Calculated properties

When yavapaiite-type SrGeP2O8 (space group C2/m, monoclinic) is calculated with DFT (r2SCAN), the volume is 12.2 Å³ per atom. Experiment gives SrGeP2O8 (C2/c) a volume of 12.17 Å³/atom (293 K, diffraction). We ran HSE12 on Mn2FeGa (space group F-43m, cubic) (-1% isotropic strain within the (001) plane) (remark: doubtful) and found that its volume is 15.6 Å³ per atom. When TiAl3 (space group P4/mmm) is calculated with BEEF-vdW, the volume is 16.3 Å³ per atom. When PtAgCuAl3 (space group Pmm2, orthorhombic) is calculated with hybrid DFT (HSE06), the volume is 17.3 Å³ per atom. We ran DFT (r2SCAN) on GaBNSb (space group Pmc21) and found that its volume is 17.2 Å³ per atom. We ran r²SCAN+rVV10+SOC on CdAu2F8 (space group C2/m, monoclinic) and found that its volume is 14.7 Å³ per atom. When CdAu2F8 (P4/mcc) is measured, the volume is 15.55 Å³/atom (diffraction). When HfAuCu4 (space group F-43m) (-1% biaxial strain in the (001) plane) is calculated with DFT (PBEsol), the volume is 13.3 Å³ per atom. When 33R-SiC (-1% isotropic strain within the (11-20) plane) is calculated with DFT (r2SCAN), the volume is 10.2 Å³ per atom. In experiments on unstrained SiC (P3m1), the volume is 10.34 Å³/atom (diffraction).